γ'-MoC (P63/mmc)
functional: RPBE
lattice parameter along the a axis: 3.025 angstrom
c: 10.731 angstrom
experiment: a = 2.932, c = 10.97 Å (γ′, hexagonal, x-ray diffraction)

Tl4CdI6 (P4/mnc)
functional: revPBE+D3
lattice parameter along the a axis: 9.135 angstrom
c: 9.642 angstrom
experiment: a = 9.232, c = 9.601 Å (293 K, diffraction)

tiemannite (HgSe)
functional: RPBE
lattice parameter along the a axis: 6.354 angstrom
experiment: a = 6.08 Å (zincblende)

tin arsenide (Sn$_4$As$_3$) (R$\bar{3}$m, rhombohedral)
functional: rVV10
lattice parameter along the a axis: 4.197 angstrom
c: 37.338 angstrom
experiment: a = 4.09, c = 36.06 Å (laitakarite type)

intermetallic Re$_2$Al (I4/mmm, tetragonal)
functional: optB88-vdW
lattice parameter along the a axis: 2.997 angstrom
c: 9.664 angstrom
experiment: a = 2.98, c = 9.58 Å (powder)

sodium lutetium sulfide (NaLuS$_2$) (R$\bar{3}$m, rhombohedral)
functional: r²SCAN
lattice parameter along the a axis: 3.890 angstrom
c: 19.793 angstrom
experiment: a = 3.891 Å (X-ray diffraction)

ThSi2 (P6/mmm)
functional: OFR2
lattice parameter along the a axis: 4.108 angstrom
c: 4.129 angstrom
experiment: a = 4.136, c = 4.126 Å (X-ray diffraction)

LiInS2 (Pna21)
functional: r²SCAN
lattice parameter along the a axis: 6.937 angstrom
unit-cell parameter b: 8.097 angstrom
c: 6.531 angstrom
experiment: a = 6.887, b = 8.05, c = 6.474 Å (diffraction, on the paper's own axes)

AgCl$_6$Cs$_2$In double perovskite
functional: B3LYP
lattice parameter along the a axis: 10.794 angstrom
experiment: a = 10.481 Å (cubic double perovskite (elpasolite), powder XRD)

zabuyelite (CLi$_2$O$_3$)
functional: r²SCAN
lattice parameter along the a axis: 8.326 angstrom
unit-cell parameter b: 4.980 angstrom
c: 6.145 angstrom
β angle: 114.30 °
experiment: a = 8.345, b = 4.975, c = 6.16 Å (4 K, neutron powder diffraction, on the paper's own axes)

barium gadolinium indium telluride (Ba$_2$GdInTe$_5$) (Cmc2$_1$, orthorhombic)
functional: optB86b-vdW
lattice parameter along the a axis: 4.565 angstrom
unit-cell parameter b: 20.199 angstrom
c: 14.099 angstrom
experiment: a = 4.501 Å (153 K, X-ray diffraction, on the paper's own axes)

inverse Heusler CoFe$_2$Ga
functional: rev-vdW-DF2
lattice parameter along the a axis: 5.684 angstrom

Cs$_5$P$_5$Se$_{12}$ (P$\bar{4}$, tetragonal)
functional: r²SCAN
lattice parameter along the a axis: 14.172 angstrom
c: 7.631 angstrom
experiment: a = 13.968, c = 7.546 Å (292 K, diffraction)

rock-salt BaO (Fm-3m)
functional: r²SCAN+D3
lattice parameter along the a axis: 5.524 angstrom
experiment: a = 5.53 Å (rock salt)

LaCuOSe (P4/nmm)
functional: LDA
lattice parameter along the a axis: 3.979 angstrom
c: 8.536 angstrom
experiment: a = 4.067, c = 8.801 Å

intermetallic Sc$_5$Sn$_3$ (P6$_3$/mcm, hexagonal)
functional: HSE06
lattice parameter along the a axis: 8.409 angstrom
c: 6.087 angstrom
experiment: a = 8.35, c = 6.055 Å (diffraction)

o-BH$_4$Li
functional: r²SCAN+D4
lattice parameter along the a axis: 7.046 angstrom
unit-cell parameter b: 4.347 angstrom
c: 6.555 angstrom

defect chalcopyrite CdIn$_2$Te$_4$ (I$\bar{4}$, tetragonal)
functional: optB86b-vdW
lattice parameter along the a axis: 6.287 angstrom
c: 12.527 angstrom
experiment: a = 6.205, c = 12.401 Å (X-ray diffraction)

platinum boride (Pt$_2$B) (P6$_3$/mmc, hexagonal)
functional: r²SCAN0
lattice parameter along the a axis: 2.904 angstrom
c: 10.313 angstrom

AsCu$_4$KS$_4$ (P2$_1$, monoclinic)
functional: RPBE
remark: it relaxed far from the starting structure
lattice parameter along the a axis: 6.732 angstrom
unit-cell parameter b: 6.598 angstrom
c: 10.478 angstrom
β angle: 106.76 °

KInSe2 (C2/c)
functional: revPBE
lattice parameter along the a axis: 11.898 angstrom
unit-cell parameter b: 11.870 angstrom
c: 16.342 angstrom
β angle: 100.37 °

pyrite-type As$_2$Pt
functional: revPBE+D3
lattice parameter along the a axis: 5.957 angstrom
experiment: a = 5.968 Å (pyrite, 298 K, X-ray diffraction)

TbN (Fm-3m)
functional: LDA
lattice parameter along the a axis: 4.850 angstrom
experiment: a = 4.933 Å (NaCl type)

rock salt SnTe
functional: LAK
lattice parameter along the a axis: 6.537 angstrom
experiment: a = 6.31 Å (single crystal, single-crystal X-ray diffraction)